{"compound": "HfVS2Te2", "system": "sheet", "method": "r2SCAN meta-GGA", "unit cell dimension a [angstrom]": 3.606, "b-axis lattice constant [angstrom]": 6.303, "mean nearest-neighbour (NN) spacing [angstrom]": 2.565, "out-of-plane distance between the outermost atoms [angstrom]": 3.813, "mean interatomic distance between tellurium and its 3 nearest neighbouring atoms [angstrom]": 2.831}
{"compound": "Mg4SSe3", "space_group": "Pmn21", "method": "HSE06 hybrid DFT", "unit cell dimension a [angstrom]": 8.357, "b-axis lattice constant [angstrom]": 7.236, "length of lattice vector c [angstrom]": 6.720}
{"compound": "GaAl5As5Sb", "space_group": "Pm", "method": "r2SCAN meta-GGA", "unit cell dimension a [angstrom]": 7.051, "b-axis lattice constant [angstrom]": 4.071, "length of lattice vector c [angstrom]": 9.970}
{"compound": "double perovskite Sr2YSbO6", "method": "HSE06 hybrid DFT", "unit cell dimension a [angstrom]": 5.799, "b-axis lattice constant [angstrom]": 5.857, "length of lattice vector c [angstrom]": 10.05, "ρ [g/cc]": 5.725, "mean nearest-neighbour (NN) spacing [angstrom]": 2.119, "β angle of the conventional unit cell [deg]": 125.0}
{"compound": "Cd2Zn6S5Te3", "space_group": "P3m1", "system": "In_Zn defect (site 5 of 6), 1-in-18 replacement", "method": "r2SCAN meta-GGA", "unit cell dimension a [angstrom]": 4.089, "length of lattice vector c [angstrom]": 27.25, "mean distance between the dopant and its 4 nearest neighbours [angstrom]": 2.711, "ΔV_atom/V_atom [%]": 1.695}
{"compound": "TiSi2", "space_group": "P3212", "system": "Ir substituting for Ti, 1 in 9", "method": "r2SCAN meta-GGA", "unit cell dimension a [angstrom]": 4.685, "length of lattice vector c [angstrom]": 6.513, "mean distance between the dopant and its 10 nearest neighbours [angstrom]": 2.680, "ΔV_atom/V_atom [%]": -1.410}
{"compound": "magnesium cyanamide (MgCN2)", "space_group": "R-3m", "system": "Hf_Mg defect, 1-in-16 replacement", "method": "r2SCAN meta-GGA", "unit cell dimension a [angstrom]": 3.246, "length of lattice vector c [angstrom]": 14.26, "mean distance between the dopant and its 6 nearest neighbours [angstrom]": 2.189, "ΔV_atom/V_atom [%]": 0.397}
{"compound": "delta′-dititanium nitride", "system": "Y_Ti defect, 1-in-20 replacement", "method": "r2SCAN meta-GGA", "unit cell dimension a [angstrom]": 4.166, "length of lattice vector c [angstrom]": 8.944, "mean distance between the dopant and its 3 nearest neighbours [angstrom]": 2.272, "ΔV_atom/V_atom [%]": 2.848}
{"compound": "magnesium titanate (MgTiO3)", "space_group": "P-1", "method": "DFT (PBEsol)", "unit cell dimension a [angstrom]": 5.412, "b-axis lattice constant [angstrom]": 5.450, "length of lattice vector c [angstrom]": 5.736}
{"compound": "gadolinium titanate pyrochlore", "system": "Ca_Gd defect, 1-in-8 replacement", "method": "DFT (PBEsol)", "unit cell dimension a [angstrom]": 10.12, "mean distance between the dopant and its 2 nearest neighbours [angstrom]": 2.190, "ΔV_atom/V_atom [%]": -0.023}
{"compound": "Cu2AlBSe4", "space_group": "I-4", "method": "HSE06 hybrid DFT", "unit cell dimension a [angstrom]": 5.465, "length of lattice vector c [angstrom]": 10.39, "ρ [g/cc]": 5.143, "mean nearest-neighbour (NN) spacing [angstrom]": 2.207, "smallest interatomic separation [angstrom]": 2.077}
{"compound": "Ru3Sn7", "space_group": "Im-3m", "method": "r2SCAN meta-GGA", "unit cell dimension a [angstrom]": 9.405, "observed": "a = 9.353 Å (293 K, diffraction)"}
{"compound": "V4AgGaC2", "space_group": "P-6m2", "method": "r2SCAN meta-GGA", "unit cell dimension a [angstrom]": 2.915, "length of lattice vector c [angstrom]": 13.19}
{"compound": "ordered Ge0.6875Si0.3125", "space_group": "Cm", "method": "r2SCAN meta-GGA", "unit cell dimension a [angstrom]": 6.848, "b-axis lattice constant [angstrom]": 3.957, "length of lattice vector c [angstrom]": 25.89}
{"compound": "CsAuNH3", "space_group": "C2/c", "method": "DFT (PBEsol)", "unit cell dimension a [angstrom]": 7.724, "b-axis lattice constant [angstrom]": 6.791, "length of lattice vector c [angstrom]": 16.04}
{"compound": "rock salt quicklime", "system": "Cd_Ca defect, 1-in-16 replacement", "method": "r2SCAN meta-GGA", "unit cell dimension a [angstrom]": 4.788, "mean distance between the dopant and its 6 nearest neighbours [angstrom]": 2.410, "ΔV_atom/V_atom [%]": -0.445}
{"compound": "Ni5GaAs", "space_group": "P4/mmm", "method": "r2SCAN meta-GGA", "unit cell dimension a [angstrom]": 3.627, "length of lattice vector c [angstrom]": 6.334}
{"compound": "Cd3Zn2SeTe4", "space_group": "F222", "system": "P substituting for Te (next to 2 Cd and 2 Zn), 1 in 12", "method": "r2SCAN meta-GGA", "unit cell dimension a [angstrom]": 6.187, "b-axis lattice constant [angstrom]": 6.212, "length of lattice vector c [angstrom]": 31.60, "mean distance between the dopant and its 4 nearest neighbours [angstrom]": 2.417, "ΔV_atom/V_atom [%]": -2.434}
{"compound": "Zr6VSb2", "space_group": "P-62m", "method": "DFT (PBEsol)", "unit cell dimension a [angstrom]": 7.710, "length of lattice vector c [angstrom]": 3.686, "ρ [g/cc]": 7.366, "mean nearest-neighbour (NN) spacing [angstrom]": 2.828, "mean interatomic distance between zirconium and its 2 nearest neighbouring atoms [angstrom]": 2.811}
{"compound": "InAl3PAs3", "space_group": "Pmm2", "system": "Ga_Al defect (site 3 of 3), 1-in-12 replacement", "method": "r2SCAN meta-GGA", "unit cell dimension a [angstrom]": 4.046, "b-axis lattice constant [angstrom]": 4.049, "length of lattice vector c [angstrom]": 11.48, "mean distance between the dopant and its 4 nearest neighbours [angstrom]": 2.434, "ΔV_atom/V_atom [%]": -0.025}
{"compound": "ordered Si0.5Sn0.5", "space_group": "Pm", "method": "r2SCAN meta-GGA", "unit cell dimension a [angstrom]": 7.363, "b-axis lattice constant [angstrom]": 4.239, "length of lattice vector c [angstrom]": 10.41}
{"compound": "InAlP2", "space_group": "Pm", "system": "Si substituting for P (site 1 of 6), 1 in 12", "method": "r2SCAN meta-GGA", "unit cell dimension a [angstrom]": 7.021, "b-axis lattice constant [angstrom]": 3.981, "length of lattice vector c [angstrom]": 9.924, "mean distance between the dopant and its 4 nearest neighbours [angstrom]": 2.526, "ΔV_atom/V_atom [%]": 0.700}
{"compound": "RuSn2", "space_group": "I4/mcm", "system": "Sr_Ru defect, 1-in-8 replacement", "method": "r2SCAN meta-GGA", "unit cell dimension a [angstrom]": 6.508, "length of lattice vector c [angstrom]": 5.930, "mean distance between the dopant and its 10 nearest neighbours [angstrom]": 3.086, "ΔV_atom/V_atom [%]": 6.895}
{"compound": "ScPt2Zn2Ga2", "space_group": "R-3m", "method": "r2SCAN meta-GGA", "unit cell dimension a [angstrom]": 4.355, "length of lattice vector c [angstrom]": 20.79}
{"compound": "ordered Hf1.5Zr0.5N", "space_group": "P-3m1", "system": "W_Zr defect, 1-in-6 replacement", "method": "r2SCAN meta-GGA", "unit cell dimension a [angstrom]": 6.446, "length of lattice vector c [angstrom]": 5.161, "mean distance between the dopant and its 3 nearest neighbours [angstrom]": 2.235, "ΔV_atom/V_atom [%]": -1.532}
{"compound": "Rb2TeO2F4", "space_group": "C2/m", "method": "HSE06 hybrid DFT", "unit cell dimension a [angstrom]": 10.62, "b-axis lattice constant [angstrom]": 6.025, "length of lattice vector c [angstrom]": 4.996, "ρ [g/cc]": 4.226, "mean nearest-neighbour (NN) spacing [angstrom]": 2.140, "β angle of the conventional unit cell [deg]": 92.56}
{"compound": "2H beta-gallium selenide", "system": "C_Se defect, 1-in-16 replacement", "method": "r2SCAN+D3(BJ)", "unit cell dimension a [angstrom]": 3.733, "length of lattice vector c [angstrom]": 15.83, "mean distance between the dopant and its 3 nearest neighbours [angstrom]": 1.965, "ΔV_atom/V_atom [%]": -2.867}
{"compound": "monoclinic Nb6C5", "space_group": "C2/m", "system": "Ag_Nb defect (site 2 of 2), 1-in-18 replacement", "method": "r2SCAN meta-GGA", "unit cell dimension a [angstrom]": 5.515, "b-axis lattice constant [angstrom]": 9.523, "length of lattice vector c [angstrom]": 5.506, "ΔV_atom/V_atom [%]": 1.132}
{"compound": "AgGaTe2", "space_group": "P-4m2", "system": "Mg substituting for Ag, 1 in 8", "method": "r2SCAN meta-GGA", "unit cell dimension a [angstrom]": 4.383, "length of lattice vector c [angstrom]": 6.479, "mean distance between the dopant and its 4 nearest neighbours [angstrom]": 2.789, "ΔV_atom/V_atom [%]": 1.325}
{"compound": "Sc4Al4SO11", "space_group": "P1", "system": "far pair", "method": "HSE06 hybrid DFT", "unit cell dimension a [angstrom]": 7.416, "b-axis lattice constant [angstrom]": 7.294, "length of lattice vector c [angstrom]": 7.394, "shortest S···S pair distance d_min [angstrom]": 4.426}
{"compound": "manganese ditelluride (MnTe2)", "space_group": "Pa-3", "method": "DFT (PBEsol)", "unit cell dimension a [angstrom]": 6.291}
{"compound": "Ba2GaBi5", "space_group": "I4mm", "system": "In substituting for Ga, 1 in 4", "method": "DFT (PBEsol)", "unit cell dimension a [angstrom]": 7.003, "length of lattice vector c [angstrom]": 10.57, "mean distance between the dopant and its 4 nearest neighbours [angstrom]": 3.435, "ΔV_atom/V_atom [%]": 1.316}